Simulation summary

Calculations on B1 magnesia (temperature: 300) with DFT (PBEsol) yield a lattice thermal conductivity along c at 300 K by the Boltzmann equation in PBEsol of 53.64 W/(m K). Experimentally, MgO (Fm-3m) has a thermal conductivity of 60 W/(m K) (295 K).
With DFT (PBEsol), we obtain for Pb2GeTa4O13 (space group P21) (temperature: 300) a lattice thermal conductivity along c at 300 K by the Boltzmann equation in PBEsol of 1.11 W/(m K).
With DFT (PBEsol), we obtain for Na₂ZnSn₄Ge (space group No. 9) (temperature: 300) a lattice thermal conductivity along c at 300 K by the Boltzmann equation in PBEsol of 0.72 W/(m K).
With DFT (PBEsol), we obtain for ThIrSb (space group No. 216) (temperature: 300) a lattice thermal conductivity along c at 300 K by the Boltzmann equation in PBEsol of 2.03 W/(m K).
With DFT (PBEsol), we obtain for alpha-aluminium fluoride (temperature: 300, grain: 20) a lattice thermal conductivity along c at 300 K by the Boltzmann equation in PBEsol of 19.53 W/(m K). In experiments on AlF3 (phase not stated), the thermal conductivity is 0.31 W/(m K) (cross-plane, 0.194-0.544 um film on sapphire).